Calculations on AgInGeTe$_{4}$ (I-4) with LDA (remark: doubtful: it includes the strain energy of another functional's geometry) yield a formation energy per atom of -0.1 eV/atom.
With PBEsol, we obtain for Cd$_{4}$Zn$_{2}$Se$_{2}$TeS$_{3}$ (P1) a formation energy per atom of -0.6 eV/atom.
With HSE06, we obtain for Mn2As (P4/nmm) an atomic volume of 18 A^3/atom. In the lab, it shows a volume of 14.86 Å³/atom (diffraction).
Calculations on MnPbSeTe (Pmn21) with PBEsol+SOC (remark: not the ground state) yield a magnetic moment of 1.2 Bohr magnetons per atom.
Calculations on InAl$_{4}$Sb$_{5}$ (Cm) with MS-B86bl yield an atomic volume of 31 A^3/atom.
With PET-OMAD-S (machine-learned potential), we obtain for MgZnO$_{2}$ (R3m) (4 GPa) an atomic volume of 12 A^3/atom.
Calculations on WO2Cl2 (Pmc21) (-2% biaxial strain in the (100) plane) with rVV10 yield a lowest zone-centre optic mode frequency (negative when imaginary) of 32.62 cm^-1.
With HSE06, we obtain for RuPdNi$_{2}$Si$_{8}$ (P4/mmm) an atomic volume of 14 A^3/atom.
Calculations on PtAu$_{2}$Zn (P4/mmm) with WC yield an electronic DOS in a window of about ±0.2 eV centered on the Fermi energy of 0.170 states/eV per atom and a Fermi velocity averaged over the Fermi surface of 8.042 10⁵ m/s.
With HSE06, we obtain for Cd$_{2}$SnO$_{4}$ (Pbam) (+2.25% strain along [001], no Poisson relaxation) a calculated E$_{g}$^dir of 2.019 eV.
Calculations on Pd$_{2}$MgCu$_{3}$ (P4/mmm) with HSE06 yield an atomic volume of 14 A^3/atom.
With r²SCAN, we obtain for BaPd$_{2}$Si (R-3m) (at the lattice parameters of BaPd$_{2}$Ga) a c-axis resistivity scaling figure of merit (ρ$_{0λ}$) of 133.7 10⁻¹⁶ Ω m².
Calculations on Y3Ag2Al (P4/mmm) with HSE06 (remark: doubtful: it includes the strain energy of another functional's geometry) yield a formation energy per atom of -0.4 eV/atom.
With r²SCAN, we obtain for Sr$_{2}$AuBiO$_{6}$ (C2/m) (biaxially strained by +1.6% in the (010) plane) a calculated bandgap energy of 1.8 eV.
With PET-OMAD-S (machine-learned potential), we obtain for ZrCuSn (P6$_{3}$mc) (biaxially strained by +1% in the (0001) plane) a lowest zone-centre optic mode frequency (negative when imaginary) of 98.61 cm^-1.
Calculations on Fe$_{5}$Al$_{3}$ (Im-3m) with PBEsol yield an atomic volume of 11 A^3/atom.